Computed values

With r²SCAN, we obtain for WPt5P (space group P4/mmm) a formation energy of -0.22 eV per atom. With r²SCAN, we obtain for MgBeSe2 (space group I-42d) a formation energy of -1.16 eV per atom. Experiment gives MgWO4 (P2/c) a formation enthalpy of -1515.1 kJ/mol (298 K). Calculations on wolframite-type MgWO4 (space group P2/c) with r2SCAN+rVV10 yield a formation energy of -2.71 eV per atom. Calculations on orthorhombic La$_4$SiO$_2$ (space group Cmcm, orthorhombic) with r2SCAN+rVV10 yield a formation energy of -2.00 eV per atom. With r²SCAN, we obtain for tetragonal MnFeGa$_2$ (space group P4/mmm, tetragonal) a formation energy of -0.18 eV per atom. With r²SCAN, we obtain for tetragonal LiCd$_6$ (space group P4/mmm, tetragonal) a formation energy of -0.08 eV per atom. With r2SCAN+rVV10, we obtain for monoclinic CdZn$_2$Se$_3$ (space group Cc, monoclinic) a formation energy of -0.79 eV per atom. Calculations on tetragonal AgCd$_2$AlTe$_4$ (space group I$\bar{4}$, tetragonal) with r²SCAN yield a formation energy of -0.50 eV per atom. Calculations on monoclinic H$_{10}$B$_2$N$_2$ (space group Pc, monoclinic) with r²SCAN yield a formation energy of -0.34 eV per atom. Experiment gives CoAl (Pm-3m) a formation enthalpy of -110 kJ/mol, or -0.56 eV/atom. With r2SCAN+rVV10, we obtain for β-CoAl a formation energy of -0.53 eV per atom. Experimentally, SbTeI (C2/m) has a formation enthalpy of -55.9 kJ/mol (at 298 K, by electromotive force measurements). Calculations on monoclinic SbTeI (space group C2/m, monoclinic) with rev-vdW-DF2 yield a formation energy of -0.23 eV per atom. With r²SCAN, we obtain for orthorhombic K$_2$Zn$_6$O$_7$ (space group Pnnm, orthorhombic) a formation energy of -1.60 eV per atom. With r2SCAN+rVV10, we obtain for tetragonal Fe$_4$Ir (space group I4/m, tetragonal) a formation energy of -0.13 eV per atom. With PBE0, we obtain for tetragonal YAgF$_4$ (space group P4/mmm, tetragonal) a formation energy of -3.25 eV per atom. With r²SCAN, we obtain for orthorhombic Ni$_3$RhZn$_4$ (space group Pmmm, orthorhombic) a formation energy of -0.31 eV per atom. With r²SCAN, we obtain for cubic SrLa$_2$O$_4$ (space group Fd$\bar{3}$m, cubic) a formation energy of -3.41 eV per atom.